Calculated properties

Q: What does r²SCAN+rVV10 give for CaMg2Mn6P6 (R-3)?
A: The calculated least direct gap is 0.87 eV.

Task: estimate the r²SCANh result for RaTiO3 (Amm2).
Answer: formation energy -3.31 eV per atom

Q: What does DFT-PBE give for LiCrS2 (P63mc)?
A: The volume is 15.6 Å³ per atom.
Experimentally, LiCrS2 (P-3m1) has a volume of 15.57 Å³/atom (diffraction).

Q: What does r²SCAN+rVV10 give for BaCaY2Te5 (Cmcm)?
A: The formation energy is -1.84 eV per atom.

Task: estimate the hybrid DFT (HSE06) result for NaLiB2O3F2 (R32).
Answer: calculated least direct gap 8.26 eV

Q: What does hybrid DFT (HSE06) give for BiOSe (C2/m)?
A: The calculated band gap is 1.15 eV.

Task: estimate the DFT (r2SCAN) result for CuTaS2 (P63/mmc).
Answer: volume 15.3 Å³ per atom

Task: estimate the r²SCAN+U+rVV10 result for RbMnPdBr5 (P21/m).
Answer: largest atomic moment 4.53 μB, magnetisation 0.00 T and lead of parallel spins over the best other order -10.3 meV per magnetic atom

Q: What does a learned potential, harmonic, on a structure that the potential relaxed and DFT didn't give for Cs2KLiBr4 (I-42m)?
A: The lowest optical phonon at Γ (negative if imaginary) by a learned potential is 46 cm⁻¹, the highest phonon at Γ without the LO shift by a learned potential is 267 cm⁻¹, the lowest phonon among the waves that double the cell (negative if imaginary) by a learned potential is -33 cm⁻¹, the most imaginary phonon (negative, or 0 if there is none) by a learned potential is -33 cm⁻¹ and the top of the phonon spectrum by a learned potential is 289 cm⁻¹.

Q: What does DFT (r2SCAN) give for cesium manganese chloride (CsMnCl3) (R-3m)?
A: The volume is 27.9 Å³ per atom.
As measured, it has a volume of 27.94 Å³/atom (diffraction).

Task: estimate the DFT (r2SCAN) result for RaLuCuSe3 (Cmcm).
Answer: net magnetic moment 0.00 μB per atom

Task: estimate the r²SCAN+U result for Na2BaCoV2O8 (P-3).
Answer: volume 13.3 Å³ per atom
As measured, Na2BaCoV2O8 (P-3m1) has a volume of 13.47 Å³/atom (293 K, diffraction).

Task: estimate the DFT (r2SCAN) result for Sr2CuO2F2 (I4/mmm).
Answer: shear modulus 52.3 GPa and Young's modulus 134 GPa

Task: estimate the hybrid DFT (HSE06) result for Rb4OI2 (I4/mmm).
Answer: calculated least direct gap 2.02 eV

Task: estimate the DFT (r2SCAN) result for Li2HfTaO4 (I-4m2).
Answer: bulk modulus 201 GPa

Q: What does DFT (r2SCAN) give for TiTcS2Br2 (Imm2)?
A: The volume is 21.1 Å³ per atom.

Task: estimate the r²SCAN fit to orders result for Li2MnCrO4 (C2/c) (transition: Néel).
Answer: mean-field Néel temperature by the fit to orders 270 K, Curie-Weiss temperature by the fit to orders -288 K, magnon bandwidth by the fit to orders 44 meV and magnon speed by the fit to orders 11.6 km/s

Q: What does HSEsol give for Cs2CaI2Br2 (I4/mmm)?
A: The formation energy is -1.96 eV per atom.

Q: What does DFT-PBE give for RbPt2S3 (R-3m)?
A: The density is 6.24 g/cm³, the energy above competing phases is -55 meV/atom and the cohesive energy is 4.20 eV/atom.

Q: What does DFT (r2SCAN) give for calcium nitride bromide (Ca2NBr) (R-3m)?
A: The net magnetic moment is 0.00 μB per atom.

Q: What does r²SCAN+U give for LiCuMnO4 (Imma)?
A: The formation energy is -1.61 eV per atom.

Q: What does DFT (r2SCAN) give for MnBi (P63/mmc)?
A: The largest atomic moment is 4.23 μB, the magnetisation is 0.96 T, the size of the spin polarisation at Fermi level is 69 % and the lead of parallel spins over the best other order is 98 meV per magnetic atom.
In the lab, MnBi (NiAs type, P63/mmc) shows a saturation magnetisation of 0.779 T (290 K). In the lab, MnBi (low-temperature phase, NiAs type, P63/mmc) shows an ordered moment of 4 μB (for Mn, 10 K, neutron diffraction).

Q: What does PBEsol+DMFT at 600 K with a fixed double counting give for Rb2Cu3AlF12 (C2) (double counting: fixed, kelvin: 600)?
A: The magnetic ions' share of the states at the poorer edge of the gap by DMFT, taken as 0 if there is no gap or a wide band sets it is 0.0 %.

Task: estimate the DFT (r2SCAN) result for Eu3Y3O2N4 (P4/mmm).
Answer: formation energy -2.19 eV per atom